DFT results

RhGeTe(001) surface (Pbca, No. 61), 11.5 Å film by HSE => valence band maximum below the vacuum level 5.50 eV
MnPtNi2 (I-4m2), Cu substituting for Mn, 1 in 8 by GGA-PBEsol => unit cell dimension a 3.623 Å, unit-cell parameter c 7.296 Å, ⟨dNN⟩ (dopant site, 12-fold coordination) 2.572 Å, relative change in mean atomic volume -0.146 %
Ga4ZnPt3Y2 (P-4m2, No. 115), neutral zinc-on-yttrium antisite, 30-atom cell, from the pure elements by r2SCAN+SOC (remark: doubtful: it includes the strain energy of another functional's geometry) => E_f 3.69 eV
RuNbK2O6 (Fm-3m, No. 225) by r²SCAN => average DOS within approximately ±0.4 eV of the Fermi level 0.497 states/eV per atom
Sn2FeNb6 (P31m, No. 157), germanium on the tin site, 1 in 6 by r²SCAN => substitution energy E_sub -1.03 eV
Mo3Nb2S7Se3, neutral sulfur vacancy (site 6 of 7) in a sheet, 30-atom cell by r2SCAN+D3(BJ) (remark: doubtful) => valence band maximum below the vacuum level 6.07 eV
MnFe4Ni5 (P4/m), (110) surface, 11.7 Å film by PET-OMat-S (machine-learned potential) => surface formation energy 2.53 J/m2
AlZn4Pt2Si(11-20) surface (P-6m2, No. 187), 6.3 Å film by BLYP => average DOS within approximately ±0.2 eV of the Fermi level 0.331 states/eV per atom
LaBa3O4(010) surface (C2/m, No. 12), 7.5 Å film by r2SCAN+D3(BJ)-ATM => surface formation energy 0.87 J/m2
Cu13Pd2 (P-1, No. 2), neutral copper vacancy (site 2 of 7), 30-atom cell, Cu-rich by r²SCAN => E_f 1.12 eV
Cu4Pt2Co(010) surface (Immm, No. 71), 7.2 Å film by r²SCAN => average DOS within approximately ±0.2 eV of the Fermi level 0.459 states/eV per atom, spin polarization P close to the Fermi level -26.39 %, largest atomic spin magnetic moment 2.258 Bohr magnetons
VNbTa2N4 (P-6m2, No. 187), molybdenum on the vanadium site, 1 in 4 by r2SCAN+rVV10 => substitution energy E_sub 1.38 eV
ordered Cs1.5Rb0.5Te (P-4m2, No. 115), neutral tellurium vacancy, 24-atom cell by HSE => calculated largest gap near EF 1.591 eV, calculated HOMO-LUMO gap 0.897 eV
Zn2IrY8 (C2/m, No. 12) by N12 => average DOS within approximately ±0.4 eV of the Fermi level 0.937 states/eV per atom
K2NiF4-type calcium orthosilicate (I4/mmm, No. 139) by GGA-PBEsol => cell volume per atom 10.5 Å^3/atom; vs experiment: Ca2SiO4 (P21/c): volume 12.33 Å³/atom (diffraction)
ordered Hf0.5Ti0.5Ge2 (C2/m, No. 12), zirconium on the titanium site, 1 in 6 by r²SCAN => substitution energy E_sub -0.36 eV
NiPd6Rh (P4/mmm, No. 123), cobalt on the rhodium site, 1 in 4 by GGA-PBEsol => unit cell dimension a 3.816 Å, unit-cell parameter c 7.652 Å, ⟨dNN⟩ (dopant site, 12-fold coordination) 2.693 Å, relative change in mean atomic volume -0.508 %
GaAg5Ba6 (C2/m, No. 12), zinc on the silver site (site 3 of 3), 1 in 10 by HSE => average DOS within approximately ±0.4 eV of the Fermi level 0.697 states/eV per atom
WRh2O6 (P42/mnm, No. 136), vanadium on the tungsten site, 1 in 4 by GGA-PBEsol => substitution energy E_sub -0.19 eV
Pt3Pd3S11Cl (Cm), close pair by PBE0 (remark: doubtful: it includes the strain energy of another functional's geometry) => pairwise interaction energy ΔE_int (positive = repulsive) 0.328 eV
InGa2B2P5 (R3m), (11-20) surface, 5.4 Å film by HSE (remark: doubtful: the cells may differ in a second way, such as a distortion that only some of them made, so their differences needn't come from the stated change) => valence band maximum below the vacuum level 4.75 eV
MgCuAs (P3m1), neutral Cu vacancy (7-fold site), 54-atom cell by HSE (remark: doubtful: the average over energy may be far from the value at the Fermi level itself, and can even change the other way) => average DOS within approximately ±0.4 eV of the Fermi level 0.053 states/eV per atom
AgP2VS6 (P2/c, No. 13) by r2SCAN+D3(BJ) (remark: not the ground state) => average DOS within approximately ±0.4 eV of the Fermi level 0.251 states/eV per atom, spin polarization P close to the Fermi level 70.20 %, largest atomic spin magnetic moment 1.903 Bohr magnetons
ordered In0.6Ga0.4P0.6Sb0.4(010) surface (Cm, No. 8), 6.3 Å film by HSE => calculated minimum vertical band gap 1.269 eV